compound; space group; system; observed; method; remark; result
NaLuSe2; R-3m; (11-20) surface, 6.0 Å film; -; LDA; doubtful: it includes the strain energy of another functional's geometry; surface energy σ 1.0 J m⁻²
orthorhombic Cu₁₀Au₅Ag; Immm, No. 71; -; -; r2SCAN; -; cell volume per atom 14 Å3/atom
monoclinic MnBSi(010) surface; P2₁/m, No. 11; 7.1 Å film; -; MACE-MPA-0 (machine-learned potential); -; surface energy σ 1.8 J m⁻²
orthorhombic Co₂NbScSb₂; Pmn2₁, No. 31; neutral Co-on-Sc antisite, 24-atom cell; -; PBEsol; -; computed electronic gap between occupied and empty levels 0.000 eV
trigonal Pt₂ZrSe₄Te₂; P3m1, No. 156; neutral Se-on-Te antisite (next to 3 Pt), 36-atom cell; -; HSE06+D3(BJ); -; D(E) averaged from about 0.4 eV below to about 0.4 eV above E_F 0.122 states/eV per atom
cubic Co₃Ni; Pm3̄m, No. 221; -; -; PBEsol+DMFT; -; "largest local d moment surviving at long times in the paramagnet 0.934 μ_B; highest instantaneous on-site magnetic moment of the d electrons 1.657 μ_B; ratio of the quasiparticle effective mass to the band mass 2.557"
tetragonal ordered Sn₀.₁₈₇₅Si₀.₃₁₂₅Ge₀.₅; I4̄, No. 82; Sb replacing Si (site 3 of 3), 1 in 10; -; LDA; -; computed electronic gap between occupied and empty levels 0.000 eV
trigonal Ga₂Pt₂Rh(101̄1) surface; P3̄m1, No. 164; 8.8 Å film; -; r2SCAN+SOC; -; electron work function 5.1 eV
rhombohedral Li₂TeI₆; R3̄, No. 148; sheet, 1 layer; -; PBEsol+D3(BJ); doubtful: it includes the strain energy of another functional's geometry; ΔE_f -0.9 eV/atom
cubic TaTiSr₂O₆; Fm3̄m, No. 225; Sc replacing Sr, 1 in 8; -; PBEsol; doubtful: the cell's symmetry or starting geometry may have kept it from a lower structure; D(E) averaged from about 0.4 eV below to about 0.4 eV above E_F 0.359 states/eV per atom
tetragonal ScGeO(100) surface; P4/nmm, No. 129; 7.4 Å film; -; HSE06; -; electron work function 3.9 eV
wurtz-stannite Cu₂MgSiSe₄; -; Ag replacing Si, 1 in 4; -; WC; doubtful: it includes the strain energy of another functional's geometry; substitution energy E_sub 2.4 eV
CuZnBi; F-43m; Te substituting for Bi, 25% Te; -; r2SCAN; doubtful; D(E) averaged from about 0.4 eV below to about 0.4 eV above E_F 0.260 states/eV per atom
ordered Cs₀.₈K₀.₂H; -; (11-20) film, about 9 Å thick (on the ordered crystal's own axes), with Rb for the outermost Cs; -; PBEsol+D3(BJ); -; ionization potential (IP) 2.9 eV
NiPd7Cu4Sn4; P-43m; -; -; PBEsol; doubtful: the cell and its end members may not have kept one structure; ΔE_mix vs. Fm3̄m Ni₂CuSn and Fm3̄m Pd₂CuSn 9.492 meV per atom
monoclinic ordered BiSbS₀.₅Te₂.₅; Cm, No. 8; As replacing Te (site 5 of 5), 1 in 15; -; PET-OMat-S (machine-learned potential); doubtful: it includes the strain energy of another functional's geometry; substitution energy E_sub 0.8 eV
Hf2ZrTiN4; P3m1; O substituting for N (next to 6 Hf), 1 in 16; -; TM; -; D(E) averaged from about 0.4 eV below to about 0.4 eV above E_F 0.302 states/eV per atom
monoclinic Pt₂SrAs₂(010) surface; P2₁/c, No. 14; 4.5 Å film; -; HSE06; -; electron work function 3.5 eV
Fe5Sn; P-3m1; neutral Sn-on-Fe antisite (next to 8 Fe and 3 Sn), 36-atom cell; -; GAM; doubtful; total spin magnetic moment of the cell 74.54 μ_B
monoclinic Pd₇Sr₃Si₂; C2/m, No. 12; neutral interstitial Sr, 36-atom cell, from the pure elements; -; HSE06; doubtful: it includes the strain energy of another functional's geometry; defect formation enthalpy ΔH_f 4.8 eV
tetragonal Cu₄Pd₄Pt; I4/mmm, No. 139; neutral Pt-on-Cu antisite, 27-atom cell, from the pure elements; -; r2SCAN; -; defect formation enthalpy ΔH_f 0.1 eV
tetragonal Pt₃RuLa₂As₄; P4̄m2, No. 115; neutral La-on-Pt antisite (4-fold site), 30-atom cell, from the pure elements; -; HSE06; doubtful: it includes the strain energy of another functional's geometry; defect formation enthalpy ΔH_f 1.8 eV
Hf3NbAl2; P-3m1; (11-20) surface, 9.5 Å film; -; HSE06; -; computed E_g 0.0 eV
L12 Fe₃Ge; -; Cr replacing Fe, 1 in 24; -; r2SCAN+rVV10; -; "D(E) averaged from about 0.4 eV below to about 0.4 eV above E_F 0.455 states/eV per atom; spin polarization near E_F -4.88 %; total spin magnetic moment of the cell 59.61 μ_B; largest local magnetic moment (spin contribution) 2.731 μ_B"
Ni4CuRhAl8; Cmmm; -; -; HSE06; -; ΔE_f -0.2 eV/atom
orthorhombic cadmium metastannate; Pnma, No. 62; -; band gap = 3.0 eV (powder); r2SCAN; -; computed E_g 1.6 eV
K2Li2ThS4; C2/m; (010) surface, 8.2 Å film; -; GAM; -; electron affinity χ 3.0 eV
rhombohedral Ni₃MgF₈; R3̄m, No. 166; -; -; PBEsol+SOC; -; "largest local magnetic moment (spin contribution) 1.658 μ_B; max. abs. orbital moment on a single atom 0.167 μ_B"
tetragonal In₇Pd₂Ca; I4/mmm, No. 139; neutral vacant In site (5-fold site), 30-atom cell; -; HSE06; -; D(E) averaged from about 0.4 eV below to about 0.4 eV above E_F 0.351 states/eV per atom
trigonal Sn₂CuNi(112̄0) surface; P3̄m1, No. 164; 8.0 Å film; -; LDA; -; computed E_g 0.0 eV
tetragonal Rh₂LaP₂(100) surface; P4/nmm, No. 129; 8.3 Å film; -; HSE06; -; D(E) averaged from about 0.2 eV below to about 0.2 eV above E_F 0.250 states/eV per atom
monoclinic VZrTe₄; P2/m, No. 10; sheet, 1 layer; -; LDA; -; net spin moment 0.2 μB/atom